Computed values

[r²SCAN] Ni6AuGe in P4/mmm: formation energy per atom = -0.04 eV atom⁻¹
[r²SCAN] rhombohedral LuMoO12P3 in R-3: net spin moment = 0.00 μB per atom
[r2SCAN+rVV10] NTi: crystal density = 5.45 g/cm³, cohesive energy = 6.88 eV atom⁻¹, D(EF) = 0.402 per eV per atom [measured: density = 5.43 g/cm³ (theoretical (fully dense) value), cohesive energy = 305 kcal/mol]
[r2SCAN+rVV10] monoclinic AgCsHg2Si2Te6 in P2/c: volume = 36.4 Å^3/atom
[r²SCAN] Ce3O in P6322: formation energy per atom = -1.40 eV atom⁻¹
[r2SCAN+U, with HSE06's ε∞] orthorhombic Cu16O24PbSr7 in Pmmm: highest zone-centre vibrational frequency including the LO shift = 692 cm⁻¹
[r²SCAN] Sr2Mg2ON2 in R-3m: net spin moment = 0.00 μB per atom
[r²SCAN] RbTi5O8 in C2/m: shear elastic modulus = 70 GPa, modulus of elasticity in tension = 175 GPa
[GGA-PBEsol] trigonal Mg3Sb2 in P31m: formation energy per atom = -0.25 eV atom⁻¹ [measured: Mg3Sb2 (P-3m1): formation enthalpy = -240 kJ/mol (298 K, thermochemical tables)]
[r²SCAN] tetragonal Ag20Bi3F32Ru in I-4 (remark: or more): electron effective mass in the lightest direction = 50.00 m₀, largest principal value of the conduction-band effective mass tensor = 50 m₀, maximum eigenvalue of the hole effective-mass tensor = 50 m₀
[r²SCAN] rock-salt TaC in Fm-3m: shear elastic modulus = 232 GPa, modulus of elasticity in tension = 567 GPa [measured: shear modulus = 220 GPa (B1, 300 K), Young's modulus = 537 GPa (room-temperature experiment of Brown et al. 1966)]
[r²SCAN] rhombohedral C14Hf21NSb13Tl in R3: crystal density = 9.16 g/cm³, E_hull (compound itself excluded from the hull) = 53 meV/atom, cohesive energy = 6.42 eV atom⁻¹, D(EF) = 0.20 per eV per atom
[r²SCAN] monoclinic O28Rb6Ta5V5 in Pm: incompressibility = 90 GPa
[HSE06 (on a learned potential's structures, which DFT didn't relax again where its forces were small, with any size correction from that potential's own relaxations, and in HSE06's lattice)] rhombohedral MgO2V in R-3m (remark: here with no correction for the supercell's size): HSE06 migration barrier of interstitial Cu along the lowest-energy path = 0.15 eV
[r²SCAN] hexagonal N2W (0001) in P63/mmc: specific surface energy = 1.66 J/m²
[r²SCAN] tetragonal BiNi2V in I4/mmm: net spin moment = 0.00 μB per atom